[r²SCAN] Li3 O4 Ru1 (P2/c): theoretical band gap = 1.48 eV
[HSE06] Nb2 O6 Sn1 (C2/c): theoretical band gap = 2.50 eV; vs experiment: band gap 2.3 eV
[HSEsol] Al2 Ge1 S1 (I-42d): theoretical band gap = 1.66 eV
[r²SCAN] O6 Ru2 Y1 (P-31m): theoretical band gap = 0.12 eV
[r²SCAN] Mo1 Nb5 Sb2 (P-4m2): theoretical band gap = 0.00 eV
[r²SCAN] Cu5 F1 O4 (P-1): theoretical band gap = 0.00 eV
[HSE06] C1 K3 Na1 O3 S1 Se1 (P1): theoretical band gap = 2.92 eV
[r²SCAN] Al2 H12 K3 Na2 Rb1 (Pn-3m): theoretical band gap = 2.99 eV
[r²SCANh] Ca2 Ge3 O8 (R-3m): theoretical band gap = 4.36 eV
[r²SCAN] CrB-type HfAl (Cmcm): theoretical band gap = 0.00 eV
[HSE06] R8 Ge (R-3): theoretical band gap = 0.00 eV
[HSE06] O24 Ru4 Sr8 Te1 W1 (C2/m): theoretical band gap = 2.66 eV
[r²SCAN] Ca1 Mn1 N3 Ti1 (Cmcm): theoretical band gap = 0.00 eV
[r²SCAN] Ba1 C2 Ni2 (Cmmm): theoretical band gap = 0.00 eV
[HSE06] Rb2Mg3GeP4 (C222): theoretical band gap = 1.64 eV
[HSE06] Cs2 F1 I1 (R-3m): theoretical band gap = 4.61 eV
[GW (G0W0@r²SCAN)] Ag1 S2 Y1 (R-3m): theoretical band gap = 3.32 eV
[HSE06] Mg1 O6 Pt3 (Cmmm): theoretical band gap = 1.33 eV
[HSE06] Al1 O4 V2 (I4_1md): theoretical band gap = 1.27 eV
[HSE06] YMgAsS (P3m1): theoretical band gap = 1.97 eV
[r²SCAN+U] Ga1 O3 Ti1 (Cmcm): theoretical band gap = 1.20 eV
[HSE06] Ba1 Be5 P4 (P-1): theoretical band gap = 0.97 eV
[HSE06] Al4 B2 O16 Ta1 V3 (P2/m): theoretical band gap = 2.76 eV
[r²SCAN+rVV10] Br8 Cl16 Cs7 K1 Mn4 Tl4 (C2): theoretical band gap = 0.18 eV